* rhombohedral ScAlN2 (scandium aluminum nitride) (R3m, no. 160): DFT (LDA) (remark: doubtful) hole eff. mass (directional harmonic avg.) 2.581 m₀
* hexagonal La3CuSnSe7 (lanthanum copper tin selenide) (P63, no. 173), under uniaxial strain of -4.5% in the [11-20] direction: DFT-r2SCAN lowest Γ-point phonon frequency excluding acoustic modes (imaginary reported as negative) 19.26 cm⁻¹
* BeAu2SiTe4 (I-4): PET-OMat-S (machine-learned potential) formation energy per atom -0.11 eV atom⁻¹
* platinum, under uniaxial strain of +2% in the [111] direction: DFT-PBEsol basal-plane ρλ 3.361 10⁻¹⁶ Ω m², out-of-plane (c-axis) ρλ product 3.742 10⁻¹⁶ Ω m², strain energy 3.800 meV/atom, uniaxial tensile stress (negative in compression) 4.222 GPa
* tetragonal In3GaN4 (indium gallium nitride) (I-42m, no. 121), biaxially strained by +3% in the (001) plane: DFT-r2SCAN strain energy 11.85 meV/atom, avg. in-plane stress (+ = tension) 4.348 GPa
* tetragonal CdSnZn2Te4 (cadmium tin zinc telluride) (I-4, no. 82), uniaxial ε_[001] = +1.5%, ε⊥ = 0: r²SCAN+D3(BJ)-ATM strain energy 1.063 meV/atom, uniaxial tensile stress (negative in compression) 0.671 GPa
* rhombohedral potassium hexafluoroaurate (R-3, no. 148): SevenNet-0+D3(BJ) (machine-learned potential) formation energy per atom -1.48 eV atom⁻¹
* monoclinic ZrKSbO5 (C2/c, no. 15), lattice fixed to that of KZrPO5: DFT (LDA) calculated minimum direct energy gap 1.988 eV
* trigonal TiTa2Si2C5 (P3m1, no. 156), -4.5% (11-20) biaxial strain, out-of-plane dimension fixed: DFT-PBEsol electronic density of states near the Fermi level (within about 0.2 eV) 0.321 states/eV per atom, strain energy 81.97 meV/atom, avg. in-plane stress (+ = tension) -25.77 GPa
* Sc2RuIr (Cmmm): HISS electronic density of states near the Fermi level (within about 0.4 eV) 0.361 states/eV per atom
* orthorhombic intermetallic Ca2PdZn2 (Immm, no. 71): DFT-HSE06 average volume per atom 22.7 Å^3/atom
* monoclinic PdTeSe (P21/c, no. 14): v2-sregTM electronic density of states near the Fermi level (within about 0.4 eV) 0.528 states/eV per atom
* NbTa2C2 (R-3m): OFR2 calculated band gap 0.00 eV
* triclinic AsS5F (P1, no. 1): HSE06+D3(BJ) bulk modulus B0 19 GPa
* OsPdAs (F-43m): SOGGA lowest Γ-point phonon frequency excluding acoustic modes (imaginary reported as negative) 197.2 cm⁻¹
* SrZnOTe (P63mc), +0.75% biaxial strain in the (10-10) plane: DFT-r2SCAN (remark: without LO-TO splitting) highest Γ-point phonon frequency 581 cm⁻¹
* tetragonal intermetallic TiCo4Cu3 (I4/mmm, no. 139), lattice fixed to that of TiCo4Al3: DFT-PBEsol lowest Γ-point phonon frequency excluding acoustic modes (imaginary reported as negative) 42.27 cm⁻¹
* monoclinic Zn2BeHgS2Se2 (P2, no. 3), +4.5% shear, axes [001] and [010]: GLLB-SC calculated minimum direct energy gap 2.062 eV
* CaMn2P2 (P21/m): DFT-HSE06 (remark: doubtful: it relaxed to a cell whose proportions differ from the given one's by over 8%) largest local magnetic moment (spin contribution) 4.548 μB; vs lab value: CaMn2P2 (P-3m1): ordered moment 4.2 μB (single crystal, for Mn, 6 K, single-crystal neutron diffraction)
* B2 ruthenium aluminide, under uniaxial strain of -4.5% in the [111] direction: DFT-r2SCAN average volume per atom 12.9 Å^3/atom; vs lab value: unstrained RuAl (Pm-3m): volume 13.39 Å³/atom (diffraction)
* tetragonal intermetallic Y2PdGa (P4/mmm, no. 123): DFT-HSE06 calculated band gap 0.00 eV
* tetragonal Sr4CaO5 (strontium calcium oxide) (I4/m, no. 87): DFT-PBEsol formation energy per atom -2.84 eV atom⁻¹
* CrTiSi3C5 (P3m1): LAK formation energy per atom -0.04 eV atom⁻¹
* cubic NaK3ZrSe4 (sodium potassium zirconium selenide) (P-43m, no. 215): mBJ electron effective mass m* 4.19 m₀
* SrAg2Sn3 (P6/mmm): DFT-PBEsol bulk modulus B0 56 GPa
* LaBiO2Se (P21/m): DFT-r2SCAN low-frequency dielectric constant 28.6
* trigonal MgLaPt2P2 (magnesium lanthanum platinum phosphide) (P-3m1, no. 164): DFT-PBEsol elastic constant C33 113.0 GPa, elastic constant C44 25.39 GPa, ν (Hill average) 0.360, longitudinal acoustic velocity (polycrystalline average) 4.168 km/s, transverse elastic wave velocity in the polycrystal 1.950 km/s, θD^el 247.8 K
* SrAlF6 (Fm-3m): DFT-r2SCAN lowest Γ-point phonon frequency excluding acoustic modes (imaginary reported as negative) 24.39 cm⁻¹
* tetragonal SnGa4Sb2S (I-42m, no. 121): DFT-PBEsol VRH shear modulus G 28.69 GPa, VRH Young's modulus 72.41 GPa, elastic constant C11 77.25 GPa, elastic constant C12 38.78 GPa, elastic constant C13 37.22 GPa, elastic constant C33 75.46 GPa
* tetragonal Nb3Te2 (niobium telluride) (I4/mmm, no. 139), biaxially strained by -2% in the (001) plane: r²SCAN+rVV10 electronic density of states near the Fermi level (within about 0.2 eV) 0.426 states/eV per atom
* tetragonal intermetallic VMn2Ga (P4/mmm, no. 123): DFT-PBEsol (remark: doubtful) magnetization M 0.51 μB/atom; vs lab value: VMn2Ga (Fm-3m): saturation moment per atom 0.47 μB (polycrystal, 5 K, magnetometry)
* orthorhombic K2PtS2 (potassium platinum sulfide) (Immm, no. 71): mBJ calculated minimum direct energy gap 2.518 eV